Computed values

Within HISS, Cd3NbAu4 [P4/mmm] is found to have a mean density of states in a window of roughly ±0.2 eV centred on EF of 0.307 states/eV per atom. Ge3S4Te2 [#156] (-0.5% equibiaxial strain in (0001)) was studied in HSE06+D3(BJ), where its mean density of states in a window of roughly ±0.2 eV centred on EF equals 0.348 states/eV per atom. Within r²SCAN, Pd5Si [#12] is found to have a mean density of states in a window of roughly ±0.2 eV centred on EF of 0.552 states/eV per atom. Al4Fe3 [#12] was studied in r²SCAN, where its volume per atom equals 14 A^3/atom. Ni4Co3Hf2 [#12] was studied in r²SCAN, where its formation enthalpy equals -0.4 eV atom⁻¹. Within r2SCANh, α-tetrathiafulvalene (C6H4S4) (+1% equibiaxial strain in (001)) is found to have a calculated E_gap of 2.1 eV. Within TM, C22H12N2O2S [#2] (under an applied pressure of 3 GPa) is found to have a calculated E_gap of 0.7 eV. Within r²SCAN, NbCs2I6 [#225] (+1.2% equibiaxial strain in (110)) (remark: doubtful: a missing or small moment may come from starting with too little spin, or none) is found to have a mean density of states in a window of roughly ±0.2 eV centred on EF of 1.186 states/eV per atom. spinel Fe2CoO4 (under an applied pressure of 1.5 GPa) was studied in GGA-PBEsol, where its calculated E_gap equals 0.0 eV. Ga3In3P5As [#156] was studied in GGA-PBEsol (remark: without LO-TO splitting), where its top zone-centre optical mode equals 369 cm⁻¹. Within vdW-DF2, Zr3O [#167] (+3% equibiaxial strain in (11-20)) is found to have a mean density of states in a window of roughly ±0.2 eV centred on EF of 0.582 states/eV per atom, a strain energy Es of 16.19 meV/atom and a mean in-plane stress (negative in compression) of 3.946 GPa. CrLiRb2H6 [#164] was studied in WC, where its net magnetic moment μ equals 0.3 μB/atom. CuAg9 [#12] was studied in PET-OMat-S (machine-learned potential), where its volume per atom equals 17 A^3/atom. ordered Mo1.5W1.5Si [#155] (+2% equibiaxial strain in (0001)) was studied in GGA-PBEsol, where its volume per atom equals 15 A^3/atom. Within HSE, HgCu2GeSe2Te2 [#5] (remark: doubtful: it includes the strain energy of another functional's geometry) is found to have a formation enthalpy of -0.3 eV atom⁻¹. Within HSE, TaPd2Cu [P4/mmm] is found to have a mean density of states in a window of roughly ±0.2 eV centred on EF of 0.369 states/eV per atom and an average electron speed at the Fermi level of 7.660 10⁵ m/s. Within GLLB-SC, CO2-III (uniaxial strain ε = -2.4% along [100]) is found to have a hole effective mass (harmonic mean over directions) of 3.720 m_e. ZnCaOS [#186] was studied in MACE-MPA-0 (machine-learned potential), where its formation enthalpy equals -1.9 eV atom⁻¹. MnCoY [#51] was studied in r²SCAN, where its mean density of states in a window of roughly ±0.2 eV centred on EF equals 0.950 states/eV per atom, its Hill-averaged shear modulus GH equals 46.59 GPa, its aggregate Young's modulus Y (VRH) equals 124.5 GPa, its Hill-averaged Poisson ratio equals 0.336, its longitudinal sound velocity vl (polycrystalline) equals 5.393 km/s and its polycrystalline transverse sound velocity equals 2.682 km/s. Within SCAN+rVV10, La4Se3 [#166] is found to have a volume per atom of 31 A^3/atom. Al2V2FeMn3 [#69] was studied in GGA-PBEsol (remark: doubtful), where its mean density of states in a window of roughly ±0.2 eV centred on EF equals 0.720 states/eV per atom, its degree of spin polarisation around EF equals -80.21 %, its Hill-averaged shear modulus GH equals 121.3 GPa, its aggregate Young's modulus Y (VRH) equals 305.2 GPa, its highest spin moment of any atom equals 1.282 μ_B and its Hill-averaged Poisson ratio equals 0.258. GeSi5 [#13] (+1% equibiaxial strain in (001)) was studied in GGA-PBEsol (remark: doubtful: the gap is so narrow that the bands may be inverted), where its hole effective mass (harmonic mean over directions) equals 0.202 m_e. Cu3Ga [Fm-3m] was studied in r2SCAN+SOC, where its volume per atom equals 12 A^3/atom. Zr2TaSb [P4/mmm] was studied in optB88-vdW, where its calculated E_gap equals 0.0 eV. Experimentally, RuSrO3 (Pnma) at ambient pressure has an ordered moment of 1.4 μB (for Ru, neutron powder diffraction). Within r2SCAN+rVV10, tetragonal perovskite RuSrO3 [#140] (under an applied pressure of 1.5 GPa) is found to have a mean density of states in a window of roughly ±0.2 eV centred on EF of 0.244 states/eV per atom, a degree of spin polarisation around EF of -87.66 % and a highest spin moment of any atom of 1.427 μ_B. Sr2TeI2 [#166] was studied in MACE-MPA-0+D3(BJ) (machine-learned potential), where its stiffness matrix element C44 equals 8.70 GPa and its Hill-averaged Poisson ratio equals 0.299. AgSbS16F6 [C2/c] (at 2 GPa) was studied in LDA, where its hole effective mass (harmonic mean over directions) equals 2.143 m_e. YSe5 [#63] was studied in r2SCAN+D3(BJ), where its calculated E_gap equals 0.0 eV. PtNi3Rh4Ge4 [#215] (under an applied pressure of 3 GPa) was studied in vdW-DF-cx, where its mean density of states in a window of roughly ±0.4 eV centred on EF equals 0.454 states/eV per atom. Within PBEsol+SOC, GaAlNi6Si4 [#191] is found to have a mean density of states in a window of roughly ±0.4 eV centred on EF of 0.357 states/eV per atom. RhLaMg2 [#63] was studied in HSE, where its mean density of states in a window of roughly ±0.2 eV centred on EF equals 0.458 states/eV per atom. Within r2SCAN-L, PbCaLi2Cl6 [#146] (uniaxial strain ε = +1.5% along [0001]) (remark: doubtful) is found to have a hole effective mass (harmonic mean over directions) of 2.833 m_e.